Simulation summary

When InPS$_{3}$Se [No. 1] (+3% axial strain in the [001] direction) is calculated with r²SCAN, the first-shell S bond distance (max.) is 2.054 Å and the average strain perpendicular to the loading direction is -0.767 %. We ran HSE06 on delafossite AgInO$_{2}$ [No. 166] (-1.2% axial strain in the [1$\bar{1}$00] direction) and found that its calculated band gap E$_{g}$ is 1.61 eV. Experimentally, unstrained AgInO2 (α, delafossite, R-3m) has a band gap of 1.9 eV. We ran optPBE-vdW on InSnS3 [P-31m] and found that its enthalpy of formation is -0.47 eV/atom. We ran PBEsol on Ag$_{4}$SnBi [No. 123] and found that its calculated band gap E$_{g}$ is 0.00 eV. When InGa$_{5}$AlAs$_{7}$ [No. 160] is calculated with r²SCAN, the ρ$_{calc}$ is 5.111 g cm⁻³, the average distance from each atom to its closest neighbor is 2.463 Å, the lattice constant a is 4.051 Å, the c-axis lattice parameter is 69.62 Å and the average distance from the As site to its 4 nearest neighbors is 2.483 Å. When ZrCoZnIn [F-43m] is calculated with r2SCAN-L, the average volume per atom is 16.3 A^3/atom. We ran HSE06 on Sc4AlN5 [I4/m] and found that its calculated E$_{g}$ (direct) is 2.265 eV. When NaBHfO4 [I-4] is calculated with HSE06, the calculated E$_{g}$ (direct) is 5.907 eV and the harmonic average of the effective mass of holes over crystal directions is 2.987 m_0. When InSiS$_{3}$ [No. 12] is calculated with HSEsol, the calculated band gap E$_{g}$ is 1.80 eV. When W$_{2}$Ta$_{2}$C$_{3}$ [No. 12] is calculated with r2SCAN-L, the electronic DOS in a window of about ±0.2 eV centered on the Fermi energy is 0.319 states/eV per atom. When NiAs-type AlAs [P63/mmc] (+2% uniaxial strain along [0001], other dimensions held) is calculated with LDA, the lowest optical phonon frequency at Γ (imaginary shown as negative) is 149.8 1/cm. We ran rVV10 on GeSb$_{2}$Te$_{4}$ [No. 160] (+1.5% shear deformation between [1$\bar{1}$00] and [0001]) and found that its strain energy E$_{s}$ is 0.264 meV atom⁻¹ and its shearing stress is 0.176 GPa. When NaCaP [No. 129] is calculated with PET-OMAD-S (machine-learned potential), the enthalpy of formation is -0.71 eV/atom. We ran PBEsol on ZnGeO3 [Amm2] and found that its enthalpy of formation is -1.58 eV/atom. We ran LDA on CoCuPd$_{8}$ [No. 65] (pressurized to 9 GPa) and found that its electronic DOS in a window of about ±0.2 eV centered on the Fermi energy is 1.639 states/eV per atom, its DOS spin polarization near E$_{F}$ is -31.83 % and its largest on-site spin moment is 1.971 μB. When Al$_{2}$SiTe [No. 122] (+1.5% shear deformation between [001] and [100]) is calculated with rSCAN, the strain energy E$_{s}$ is 0.776 meV atom⁻¹ and the shearing stress is 0.627 GPa. We ran PBEsol on Sr$_{2}$AlFeO$_{6}$ [No. 225] (remark: not the ground state) and found that its enthalpy of formation is -2.46 eV/atom. We ran PET-MAD-S 1.6 (machine-learned potential) on CsRbLi$_{2}$S$_{2}$ [No. 99] and found that its lowest optical phonon frequency at Γ (imaginary shown as negative) is 65.96 1/cm, its Tr(κ$_{L}$)/3 at 300 K is 1.654 W m-1 K-1, its κ$_{L}$ (⊥ c, 300 K) is 2.120 W m-1 K-1, its c-axis component of the lattice thermal conductivity tensor at 300 K is 0.720 W m-1 K-1 and its mean phonon thermal conductivity κ$_{ph}$ at 300 K, excluding phonon-isotope scattering is 1.661 W m-1 K-1. When CaMgGe [No. 186] is calculated with HSE06, the calculated band gap E$_{g}$ is 0.00 eV. When wurtzite BP [P63mc] (+1.5% biaxial strain in the (10-10) plane) is calculated with TM, the calculated band gap E$_{g}$ is 0.82 eV. In experiments on unstrained BP (F-43m), the band gap is 2.2 eV (powder, optical spectroscopy). We ran r2SCAN+rVV10 on LaYRhCu [Amm2] and found that its enthalpy of formation is -0.50 eV/atom. When AlB$_{2}$ [No. 191] is calculated with HISS, the calculated band gap E$_{g}$ is 0.00 eV. When Ba$_{3}$OS$_{2}$ [No. 164] (+2.4% axial strain in the [1$\bar{1}$00] direction) is calculated with PBEsol (remark: without LO-TO splitting), the ω$_{max}$(Γ) is 292 1/cm. We ran LDA on Sn2S2SeTe [P3m1] (+1% uniaxial strain along [1-100]) and found that its electronic DOS in a window of about ±0.2 eV centered on the Fermi energy is 0.231 states/eV per atom. We ran HSE06 on MoGeSi [No. 189] (remark: without LO-TO splitting) and found that its ω$_{max}$(Γ) is 391 1/cm. We ran r²SCAN on B$_{5}$P$_{3}$AsSb [No. 160] and found that its m$_{e}$* is 0.32 m_0. We ran PET-OMat-S (machine-learned potential) on Hf$_{4}$N [No. 65] and found that its average volume per atom is 18.6 A^3/atom. We ran PBEsol on AlBiS$_{2}$ [No. 13] and found that its electronic DOS in a window of about ±0.2 eV centered on the Fermi energy is 0.121 states/eV per atom. When Ta$_{2}$Au [No. 69] (cell parameters taken from Ta$_{2}$Pd) is calculated with HSE06, the calculated band gap E$_{g}$ is 0.00 eV. When AgSn [No. 38] is calculated with r²SCAN, the ρ$_{calc}$ is 8.126 g cm⁻³, the average distance from each atom to its closest neighbor is 2.798 Å, the lattice constant a is 3.352 Å, the b-axis lattice constant is 12.42 Å, the c-axis lattice parameter is 6.675 Å and the average distance from the Sn site to its 7 nearest neighbors is 3.046 Å. We ran r²SCAN on WGaAl$_{2}$ [No. 139] and found that its enthalpy of formation is -0.05 eV/atom. We ran r²SCAN on Rb$_{2}$NaGaI$_{4}$ [No. 10] (pressurized to 2 GPa) and found that its calculated band gap E$_{g}$ is 3.24 eV.